First-principles data

| crystal | space group | case | functional | remark | theoretical energy gap [eV] | experimental value |
|---|---|---|---|---|---|---|
| B₄PNSb₂ | R3m | - | HSE06 | - | 0.00 | - |
| ZnIn₄N₄S | R3m | - | HSE06 | - | 0.44 | - |
| Au₂HgSnS₃Te | Cm | - | HSE06 | doubtful | 0.37 | - |
| Ba3Ca | Fm-3m | - | HSE03 | - | 0.00 | - |
| VOCl | Pmmn | - | HSE06+D3(BJ) | - | 2.40 | band gap = 2.0 eV (orthorhombic layered oxyhalide (FeOCl type), optical absorption) |
| MgZn3S2Se2 | R3m | +1% uniaxial strain along [0001] | HSE06 | - | 2.59 | - |
| KLiSnS₂ | C2/m | under 1 GPa pressure | r2SCAN | - | 2.07 | - |
| Ba3Al2MoO9 | P-3m1 | - | M08-HX | - | 6.14 | - |
| Ga₂CS | I4̄2d | -1.2% (100) biaxial strain | LDA | - | 1.56 | - |
| SrIr₂O₆ | P3̄1m | sheared by +5.4% between the [112̄0] and [11̄00] axes | r2SCAN | - | 0.00 | - |
| CsPbCO₃F | P6̄m2 | - | r2SCAN | - | 3.98 | band gap = 4.15 eV |
| Li₂ScRhO₄ | P2/m | - | M06-HF | - | 11.72 | - |
| ScInBiO₂ | I4mm | -1.2% (001) biaxial strain | LDA | - | 0.00 | - |
| CaAsN | P2₁/m | - | rev-vdW-DF2 | - | 0.00 | - |
| Cu₂ZnSiS₂Te₂ | C2 | +0.75% (001) biaxial strain | DD-r2SCANH | - | 1.84 | - |
| CaMgK₂I₆ | Pm | fixed CaMgTl₂I₆ cell | MVS | - | 3.94 | - |